First-principles data

crystal; symmetry; case; experiment; functional; result
antifluorite dilithium sulfide(111); -; 6.6 Å thin film; -; PW91; calculated band gap 3.58 eV
Sc2Ge2Se2S3; P3m1, No. 156; -; -; LDA; hole mass (harmonic mean over directions) 0.553 m_e
ordered GaP0.2As0.8; R3m, No. 160; -; GaP0.2As0.8 (alloy, F-43m): band gap 1.62 eV (300 K); HSE06+D3(BJ); calculated smallest direct gap 1.251 eV
ordered Mg0.5Cd0.5S0.5Se0.5(11-20); P3m1, No. 156; 10.4 Å thin film; -; r²SCAN; electron affinity 3.69 eV